Compound  Space group  Case  Functional  Remark  Calculated minimum direct band gap [eV]  experiment
alpha-cristobalite GeO2  P41212  -2.4% biaxial strain in the (001) plane  DFT (r2SCAN)  -  3.746  unstrained GeO2 (rutile, P42/mnm): band gap = 4.68 eV (10 K, optical absorption)
ordered W0.5Mo0.5O3  -  sheet, both in-plane lattice constants changed by -1.5%  PBEsol+U  -  1.374  -
monoclinic ordered InP0.75As0.25  Cm  under biaxial strain of +1% in the (010) plane  DFT-PBEsol  doubtful: the gap is so narrow that the bands may be crossed or inverted  0.140  -
CO2  P6222  -  PW91  -  6.419  -
TaNbV2O10  Pm  -  hybrid DFT (HSE06)  -  3.305  -
trigonal ordered Mg0.25Zn0.75O  P3m1  under biaxial strain of -1% in the (0001) plane  DFT-PBEsol  -  1.097  Mg0.25Zn0.75O (alloy, P63mc): band gap = 3.83 eV (film, optical absorption)
zinc tin oxide ZnSn2O3  -  sheet  hybrid DFT (HSE06)  -  3.111  -
hexagonal GeSb4Te7  P-3m1  -1% biaxial strain in the (0001) plane  PBE0@PBE  doubtful: the step to a band edge, which was taken from another method's bands, may not hold here  0.786  -
tetragonal indium gallium phosphide In2GaP3  I-4m2  (110) biaxial strain, ε∥ = -3%, ε⊥ = 0  HSE06@PBE  -  1.883  -
K3GaSe3  P21/c  -3% biaxial strain in the (010) plane  HSE06@PBE  -  3.108  -
rhombohedral WS2  -  -  DFT (LDA)  -  1.862  smallest direct gap = 2.06 eV (3R, 77 K, A exciton transition energy, exciton binding not added)
La2YAlO6  R-3  -  hybrid DFT (HSE06)  -  6.228  -